According to LDA, monoclinic InGaCl6 (C2) has an enthalpy of formation of -1.31 eV per atom.

At the PET-OMat-S (machine-learned potential) level, rhombohedral TlCu2InCl6 (R-3) (uniaxial [11-20] strain of -1.5%) shows a cell volume per atom of 28.7 Å³/atom.

According to vdW-DF-cx, orthorhombic RhB2 (Pmmn) (remark: doubtful: it includes the strain energy of another functional's geometry) has an enthalpy of formation of -0.11 eV per atom.

At the HSEsol level, NiAs-type VS (P63/mmc) shows a density of states within about 0.2 eV of the Fermi energy of 0.581 states/eV per atom and a ⟨vF⟩ of 5.441 10⁵ m/s.

According to vdW-DF3-opt1, hexagonal W2N3 (P = 4.5 GPa) has a density of states within about 0.2 eV of the Fermi energy of 0.394 states/eV per atom.

At the r2SCAN level, W4N3 (Cmmm) shows a density of states within about 0.2 eV of the Fermi energy of 0.343 states/eV per atom.

At the r2SCAN level, tetragonal BeO (P42/mnm) (uniaxial [100] strain of -2%) shows a cell volume per atom of 7.1 Å³/atom. Experiment gives unstrained BeO (P42/mnm) a volume of 6.97 Å³/atom (diffraction).

According to MACE-MPA-0 (machine-learned potential), tetragonal Cs2Ca2PAs (P4mm) has a cell volume per atom of 35.2 Å³/atom.

According to r2SCAN, monoclinic Zn2MoO4 (C2/c) has a directional harmonic mean hole mass ⟨1/mh*⟩⁻¹ of 0.370 mₑ.

According to rigid-ion Morse (force field), tetragonal BaSr2Ti3O9 (P4/mmm) (under biaxial strain of +3% in the (100) plane) has an energy difference ΔE with respect to the unstrained lattice of 14.83 meV/atom and an average in-plane stress (tensile positive) of 6.164 GPa.

According to HSE06, wolframite-type InNbO4 (uniaxial [010] strain of +1.5%) has an E_onset (α = 10 μm⁻¹) of 5.210 eV, a 589 nm reflectivity of 13.47 %, a refractive index n (λ = 589 nm) of 2.160, an imaginary refractive index (589 nm) of 0.000, a refractive index n (λ = 193 nm) of 2.570 and an imaginary refractive index (193 nm) of 1.460.

According to PBEsol, trigonal CsMgIrCl6 (P312) has a G_VRH of 8.60 GPa, a Hill-averaged Young's modulus of 22.54 GPa, a C11 of 37.89 GPa, a C12 of 14.91 GPa and a C13 of 12.43 GPa.